Within sX-LDA, Cs2NiF5 (space group P4/mmm) (-3.6% uniaxial strain along [001]) is found to have a maximum local spin moment of 1.224 μB.
hexagonal Cd2MnS3 (space group P6_3mc, No. 186) (lattice parameters set to Cd2ZnS3 values) was studied in SCAN+rVV10, where its maximum local spin moment equals 4.433 μB.
Within HSE06 hybrid DFT, tetragonal CoNiS2 (space group P-4m2, No. 115) (uniaxially strained by +1.5% along [100], zero transverse strain) (remark: doubtful: the cells may be in different spin or electronic states, so their differences needn't come from the stated change) is found to have a maximum local spin moment of 2.426 μB.
Within DFT (PBEsol), orthorhombic ErO4W (space group Cmmm, No. 65) is found to have a maximum local spin moment of 2.651 μB.
Within r2SCAN meta-GGA, rhombohedral DyAlO3 (dysprosium aluminate) (space group R-3c, No. 167) is found to have a maximum local spin moment of 4.886 μB. Measurements on DyAlO3 (Pnma) find an ordered moment of 8.2 μB (for Dy, 1.5 K).
Within HSE12s, Zn3CoN (space group P4/mmm) is found to have a maximum local spin moment of 2.228 μB.
monoclinic Bi2EuNa3S6 (space group C2/m, No. 12) was studied in HSE06 hybrid DFT, where its maximum local spin moment equals 6.127 μB.
cubic AlCoMn2 (space group F-43m, No. 216) (biaxial ε∥ = -1.5%, (110) plane) was studied in HSE06 hybrid DFT (remark: doubtful: the run may have ended in a false, metastable or unconverged electronic or spin state), where its maximum local spin moment equals 3.742 μB.
Within r²SCAN0, tetragonal Br4LiRu (space group I-4, No. 82) (remark: doubtful: a missing or small moment may come from starting with too little spin, or none) is found to have a maximum local spin moment of 0.805 μB.
orthorhombic Fe2O5Sr3 (space group Immm, No. 71) (4 GPa) was studied in HSE06 hybrid DFT, where its maximum local spin moment equals 3.540 μB. Measurements on Fe2O5Sr3 (Immm) find an ordered moment of 2.76 μB (for Fe, at 1.4 K, by neutron diffraction, on a powder).
Within HSE03, Ce2O2Se (space group P-3m1) is found to have a maximum local spin moment of 0.941 μB.
tetragonal GeMn2S4 (space group I-42m, No. 121) (lattice parameters set to Mn2GeSe4 values) was studied in TASK, where its maximum local spin moment equals 4.349 μB. Experiment gives unstrained GeMn2S4 (orthorhombic, Pnma) an ordered moment of 4.7 μB (for Mn, 4.2 K).
Within BEEF-vdW, CaMo2O4 (space group I41/amd) is found to have a maximum local spin moment of 1.961 μB.
Within DFT (PBEsol), monoclinic AlAs4GaInV (space group Pm, No. 6) (+0.8% [100] uniaxial strain) is found to have a maximum local spin moment of 1.770 μB, a strain energy Es of 0.324 meV atom⁻¹ and a uniaxial tensile stress (negative in compression) of 0.532 GPa.
rhombohedral CrRbSe2 (space group R3m, No. 160) was studied in DFT (PBEsol), where its maximum local spin moment equals 2.984 μB.
Within DD-r²SCANH, GdBr2I (space group Cmcm) is found to have a maximum local spin moment of 6.832 μB.
rhombohedral Cr2S3 (chromium sesquisulfide) (space group R-3c, No. 167) was studied in r2SCAN meta-GGA, where its maximum local spin moment equals 2.924 μB. Experiment gives Cr2S3 (β, R-3) an ordered moment of 1.82 μB (for Cr, 4.2 K, Cr III site).
CaLa2VO6 (space group R-3) was studied in PBEsol+SOC, where its maximum local spin moment equals 0.895 μB and its highest atom-resolved orbital moment mL in absolute value equals 0.019 μB.
CaMnC2O6 (space group R-3) was studied in HSE06 hybrid DFT, where its maximum local spin moment equals 4.495 μB.
trigonal Mn2S6Sn (space group P-3m1, No. 164) was studied in HSE06 hybrid DFT, where its maximum local spin moment equals 3.563 μB.
Within MS-PBEl, hexagonal HI2Nd (space group P6_3/mmc, No. 194) ([11-20]–[0001] shear strain: +2.25%) (remark: doubtful: the cells may be in different spin or electronic states, so their differences needn't come from the stated change) is found to have a maximum local spin moment of 2.675 μB.
Within r²SCANh, monoclinic CuC4N2H4Cl2 (space group C2/m, No. 12) (6 GPa) is found to have a maximum local spin moment of 0.654 μB.
Within PBEsol+SOC, rhombohedral FeLiO6Zr2 (space group R3, No. 146) is found to have a maximum local spin moment of 3.980 μB and a highest atom-resolved orbital moment mL in absolute value of 0.017 μB.
Within HSE06 hybrid DFT, triclinic F4MoN2 (space group P-1, No. 2) is found to have a maximum local spin moment of 1.215 μB.